DFT-HSE06 run on TiAl2 (Cmmm) finished: density of states within about 0.2 eV of the Fermi level = 0.290 states/eV per atom
DFT-r2SCAN run on Mg6Tl2N (Fm-3m, cubic) finished: lattice constant a = 8.846 Å, density = 5.457 g/cm³, mean distance to the nearest neighbour = 2.373 Å, mean distance from Tl to its 12 nearest neighbours = 3.128 Å
r2SCAN+rVV10 run on ordered FeAl1.5Ga0.5 (C2, monoclinic) finished: formation energy = -0.13 eV per atom
DFT-PBEsol run on CdZn5STe3Se2 (Cm) (remark: doubtful) finished: mean electronic relative permittivity = 8.114, long-wavelength refractive index (mean over directions) = 2.849
DFT-r2SCAN run on La3In2 (I4/mmm, tetragonal) (remark: doubtful: it relaxed to a cell whose proportions differ from the given one's by over 8%) finished: density of states within about 0.2 eV of the Fermi level = 1.255 states/eV per atom, elastic constant C11 = 42.20 GPa, elastic constant C12 = 44.31 GPa, elastic constant C13 = 33.18 GPa, elastic constant C33 = 36.97 GPa, elastic constant C44 = 15.29 GPa
BEEF-vdW run on FrKI2 (R-3m, rhombohedral), +3% (0001) biaxial strain, out-of-plane dimension fixed finished: calculated band gap = 3.44 eV
HSEsol run on CuBC4N4 (P-43m, cubic), [001] axis strained uniaxially by -3% finished: volume = 15.6 Å³ per atom
optB86b-vdW run on BN (P-6m2, hexagonal), pressurized to 3 GPa finished: calculated band gap = 4.25 eV; vs measured: BN (P-6m2) at ambient pressure: optical gap 6.04 eV (deep-UV cryogenic micro-photoluminescence of the exciton)
HISS+SOC run on CdZn6S7 (R3m, rhombohedral) finished: calculated band gap = 3.32 eV
HSE12s run on Na2Be2SbAs (P-6m2, hexagonal), 1/1 SL finished: calculated band gap = 1.29 eV
DFT-r2SCAN run on Ta5VC3 (P3m1, trigonal) finished: density = 13.71 g/cm³, mean distance to the nearest neighbour = 2.158 Å, lattice constant a = 3.082 Å, lattice constant c = 14.60 Å, mean distance from the V site to its 3 nearest neighbours = 2.077 Å
DFT-PBEsol run on MoGeSi (C2/m, monoclinic) finished: volume = 14.0 Å³ per atom
AM05 run on CdHgTe2 (P-4m2), at 8 GPa (remark: without LO-TO splitting) finished: highest zone-center phonon = 195 cm⁻¹
DFT-PBEsol run on TiAu3In2 (P4/mmm, tetragonal) finished: formation energy = -0.25 eV per atom
SevenNet-0 (machine-learned potential) run on RbCdAsF6 (P312, trigonal) (remark: without LO-TO splitting) finished: highest zone-center phonon = 396 cm⁻¹
r2SCAN+rVV10 run on Ba3FeBi2O9 (P-3m1, trigonal), +6.75% [11-20]/[1-100] shear strain finished: density of states within about 0.4 eV of the Fermi level = 0.088 states/eV per atom, spin polarisation near the Fermi level = -14.76 %, largest spin moment on one atom = 3.817 μB
optPBE-vdW run on ordered BCl1.5I1.5 (P-6, hexagonal), pressurized to 0.5 GPa finished: lowest optical phonon at the zone centre (negative if imaginary) = 34.23 cm⁻¹
PET-OMat-S (machine-learned potential) run on CuAlSnSe4 (I-4, tetragonal) (remark: without LO-TO splitting) finished: highest zone-center phonon = 334 cm⁻¹
HSE12 run on GeBiSe3 (R-3, rhombohedral), lattice fixed to that of SiBiSe3 finished: calculated smallest direct gap = 1.159 eV
DFT-r2SCAN run on Co5Ti (Amm2, orthorhombic) (remark: doubtful) finished: lattice constant a = 4.042 Å, lattice constant b = 7.627 Å, lattice constant c = 4.411 Å, density = 8.366 g/cm³, mean distance to the nearest neighbour = 2.476 Å, mean distance from Ti to its 12 nearest neighbours = 2.553 Å
DFT-r2SCAN run on ordered Mg0.25Cd0.75Se (P-43m, cubic) finished: calculated band gap = 1.57 eV
BEEF-vdW run on AgSn4 (Ccce, orthorhombic) (remark: without LO-TO splitting) finished: highest zone-center phonon = 131 cm⁻¹
DFT-r2SCAN run on LaWN3 (Pmc21, orthorhombic) finished: volume = 13.1 Å³ per atom
DFT-PBEsol run on CaCd2ZnTe4 (R3m) finished: volume = 34.5 Å³ per atom
PET-OMAD-S (machine-learned potential) run on Cu3SbTe4 (I-42m, tetragonal) finished: bulk modulus = 55 GPa
r2SCAN+D4 run on Na3Ca3P2Sb (P-62m) finished: volume = 24.4 Å³ per atom
MS-PBEl run on Nb3SeO8 (C2/m, monoclinic) finished: density of states within about 0.4 eV of the Fermi level = 0.557 states/eV per atom
PET-OMAD-S (machine-learned potential) run on Ti2PtPd3 (Pmm2, orthorhombic) finished: bulk modulus = 188 GPa
DFT-HSE06 run on Ba2BiI (R-3m) finished: calculated band gap = 1.47 eV
DFT-HSE06 run on CsNaCaH4 (I4mm) finished: calculated smallest direct gap = 3.914 eV
DFT-r2SCAN run on K2HfH6 (P-62m, hexagonal), +0.5% biaxial strain parallel to (0001) (remark: without LO-TO splitting) finished: highest zone-center phonon = 1415 cm⁻¹
DFT-PBEsol run on AgInSe2 (R-3m, rhombohedral), [1-100] axis strained uniaxially by -0.75% finished: lowest optical phonon at the zone centre (negative if imaginary) = 49.66 cm⁻¹